DFT results

compound & symmetry & case & method & remark & result & lab value \\
\hline
WOs & Pmma & - & DFT-r2SCAN & - & mean atomic volume 15.0 Å3/atom & - \\
MgZrRh2 & Fm-3m & (210) surface & DFT-r2SCAN & - & E$_{surf}$ 2.13 J m⁻² & - \\
Cu$_{11}$Mg$_{2}$BeInSn$_{5}$Te$_{20}$ & P1 & - & r2SCAN+rVV10 & - & mean atomic volume 28.5 Å3/atom & - \\
Li$_{3}$Ca$_{3}$RhPd$_{2}$(10$\bar{1}$0) slab & P$\bar{6}$2m & - & r2SCAN+rVV10 & - & vacuum work function 2.63 eV & - \\
Si$_{3}$N$_{4}$ & P2/m & - & DFT-HSE06 & - & computed band-gap energy 5.03 eV & Si3N4 (amorphous): band gap = 5.0 eV (approximate value) \\
ScTa4C5 & I4/m & - & DFT-r2SCAN & - & D$_{calc}$ 12.24 g/cm^3; energy above the convex hull of competing phases 1 meV per atom; cohesive energy (E$_{coh}$) 8.18 eV atom⁻¹; electronic density of states at the Fermi level N(E$_{F}$) 0.24 per eV per atom & - \\
TiCu$_{2}$Si$_{2}$ & I4/mmm & point defect H$_\text{i}$ & DFT-r2SCAN & - & H–host binding energy for a single guest atom -1.39 eV; volume occupied by a single inserted H atom 2.9 Å^3; change in total magnetic moment of the cell on adding one H atom 0.00 Bohr magnetons & - \\
KPd$_{5}$ & P6/mmm & - & DFT-r2SCAN & - & D$_{calc}$ 8.52 g/cm^3; cohesive energy (E$_{coh}$) 3.51 eV atom⁻¹; electronic density of states at the Fermi level N(E$_{F}$) 0.872 per eV per atom & - \\
8H-SiC & - & - & DFT-HSE06 & - & computed band-gap energy 2.66 eV & band gap = 2.86 eV (8H, indirect, exciton gap) \\
CaBi$_{12}$BeTe$_{21}$ & R3 & - & vdW-DF-cx & - & magnetic moment per atom 0.00 Bohr magnetons per atom & - \\
IrCuAl$_{2}$ & Fm$\bar{3}$m & - & r2SCAN+rVV10 & - & ΔE$_{f}$ -0.62 eV atom⁻¹ & - \\
Y$_{4}$Ge$_{3}$ & I$\bar{4}$3d & compare: mixture & BEEF-vdW against the same mixture relaxed again & - & formation energy from competing phases (BEEF-vdW) -16 meV per atom & - \\
Cu$_{2}$Ti$_{5}$O$_{11}$(010) slab & P1 & on: cation & r2SCAN+U & - & CO adsorption energy (ΔE$_{ads}$) at a cationic metal or metalloid center -0.88 eV; H$_{2}$O adsorption energy (ΔE$_{ads}$) at a cationic metal or metalloid center -0.97 eV; CO adsorption energy minus H$_{2}$O adsorption energy on a metal/metalloid cation 0.09 eV & - \\
Si$_{5}$O$_{4}$N$_{4}$ & Pca2$_{1}$ & - & DFT-HSE06 & - & computed smallest direct gap 6.53 eV & - \\
CoIr$_{2}$Al$_{3}$ & P4/mmm & - & DFT-r2SCAN & - & D$_{calc}$ 11.36 g/cm^3; energy above the convex hull of competing phases 8 meV per atom; cohesive energy (E$_{coh}$) 5.84 eV atom⁻¹; electronic density of states at the Fermi level N(E$_{F}$) 0.16 per eV per atom & - \\
SrCaHf2O6 & P21/m & - & r2SCAN+rVV10 & - & ΔE$_{f}$ -3.70 eV atom⁻¹ & - \\
Mn$_{10}$AlSi$_{9}$N$_{20}$ & P1 & point defect v$_\text{N}$[0] & DFT-r2SCAN & - & total magnetic moment difference (cell with one vacancy minus perfect cell) -1 Bohr magnetons & - \\
CuAl2-type FeGe$_{2}$(101) slab & - & slab: large & DFT-r2SCAN & - & carbon adsorption energy calculated with the r²SCAN functional 3.48 eV; oxygen adsorption energy calculated with the r²SCAN functional 0.41 eV; E$_{ads}$(C) − E$_{ads}$(O) (r2SCAN) 3.06 eV & - \\
Hf$_{3}$Au$_{4}$Sn$_{4}$(001) slab & I$\bar{4}$2m & - & DFT-r2SCAN & may be polar & E$_{surf}$ 1.36 J m⁻² & - \\
RhSbSe & P213 & - & DFT-r2SCAN & - & D$_{calc}$ 8.36 g/cm^3; energy above the convex hull of competing phases -126 meV per atom; cohesive energy (E$_{coh}$) 4.13 eV atom⁻¹ & density = 8.56 g/cm³ (pyrite type, 298 K, ordered, X-ray density) \\
Al$_{2}$Hf$_{2}$O$_{7}$ & Fd$\bar{3}$m & - & DD-r2SCANH with spin-orbit coupling & - & bandgap difference (lowest direct − fundamental, DD-r2SCANH) 0.01 eV & - \\
Sr$_{2}$LaAlO$_{5}$ & Ima2 & - & an estimate of Ce³⁺'s light (PBEsol ΔSCF and a learned potential's force constants, scaled to measurement) & - & estimated E$_{em}$ (Ce³⁺, 5d→4f) 2.54 eV & - \\
NaPb$_{5}$ScO$_{12}$ & P2$_{1}$/m & - & r2SCAN+rVV10 & - & bulk modulus B 63 GPa & - \\
MnCo$_{5}$Pt$_{4}$(001) slab & C2 & - & DFT-r2SCAN & - & E$_{surf}$ 1.60 J m⁻² & - \\